When Sn₂Ge₅C (P3m1) is calculated with PET-OMat-S (machine-learned potential), the elastic stiffness c44 is 29.65 GPa.
When NiFe (Pm3̄m) is calculated with RPBE, the density of states within about 0.2 eV of the Fermi energy is 1.598 states/eV per atom, the avg. Fermi velocity vF is 2.709 10⁵ m/s, the spin polarization around the Fermi energy is -79.18 % and the maximum spin magnetic moment on a single atom is 2.858 Bohr magnetons. Measurements on Fe0.5Ni0.5 (alloy, Fm-3m) find an ordered moment of 2.54 μB (single crystal, for Fe, 300 K, disordered, neutron scattering).
When zinc-blende ZnS (F-43m) (-2% biaxial strain in the (111) plane) is calculated with WC (remark: without LO-TO splitting), the highest optical phonon frequency at Γ is 303 cm⁻¹. When unstrained ZnS (F-43m) is measured, the highest zone-centre phonon is 277 cm⁻¹ (Raman scattering at room temperature).
We ran SevenNet-0 (machine-learned potential) on Zr₂NO (R3̄m) and found that its G_Hill is 48.28 GPa, its modulus of elasticity (Hill average) is 134.2 GPa, its elastic stiffness c11 is 278.1 GPa, its elastic stiffness c12 is 170.6 GPa, its elastic stiffness c13 is 176.5 GPa and its elastic stiffness c33 is 228.4 GPa.
We ran DFT-PBEsol on PdNi₂ (P3̄m1) (+1% uniaxial strain along [0001]) and found that its V/N is 12.1 A^3/atom.
When Ag₅CuSn₂ (Pm) (-1% uniaxial strain along [100]) is calculated with DFT-PBEsol, the longest Sn–neighbour distance in the first coordination sphere is 3.039 Å and the average lateral strain is 0.376 %.
We ran DFT (LDA) on Pd₂AuIn (Fm3̄m) and found that its cell length a is 6.341 Å, its theoretical density is 13.67 g/cc, its nearest-neighbor distance averaged over all atoms is 2.746 Å, its minimum first-shell coordination distance d_min of In is 2.746 Å and its longest In–neighbour distance in the first coordination sphere is 2.746 Å.
We ran DFT-PBEsol on ordered Ta₀.₅Nb₀.₅Ru (P4/mmm) (+2.25% biaxial strain in the (001) plane) and found that its out-of-plane strain normal to (001) is -2.545 %.
We ran DFT-r2SCAN on TiRh2CuAl8 (Cmmm) (remark: doubtful: it includes the strain energy of another functional's geometry) and found that its formation energy is -0.39 eV atom⁻¹.
When SiC₃ (R3m) (+1.5% biaxial strain in the (0001) plane, other dimensions held) is calculated with PBE0@PBE, the calculated lowest direct band-gap energy E_dir is 4.924 eV.
We ran DFT-PBE on PtPdGe₂ (Pmc2₁) (on the lattice of PtNiGe2) and found that its nearest-neighbor distance averaged over all atoms is 2.471 Å and its mean Pd-site bond distance (CN = 6) is 2.534 Å.
We ran DFT-r2SCAN on Ba₂AlTaO₆ (P4/mmm) and found that its formation energy is -3.29 eV atom⁻¹.
When YBiIn2O6 (P-3m1) is calculated with DFT-PBEsol, the cell length a is 3.671 Å, the c lattice constant is 12.51 Å, the theoretical density is 7.093 g/cc and the nearest-neighbor distance averaged over all atoms is 2.158 Å.
When ReSSe (P6̄m2) is calculated with DFT (LDA), the V/N is 17.6 A^3/atom.
When ordered Zr₀.₅Hf₀.₅N (P6̄m2) is calculated with r2SCAN+rVV10, the density of states within about 0.2 eV of the Fermi energy is 0.255 states/eV per atom.
We ran DFT-PBEsol on ZrNb3Si4 (Pmm2) and found that its theoretical density is 6.290 g/cc, its nearest-neighbor distance averaged over all atoms is 2.604 Å, its cell length a is 3.607 Å, its b is 7.585 Å, its c lattice constant is 4.654 Å and its average distance from the Nb site to its first coordination shell is 2.837 Å.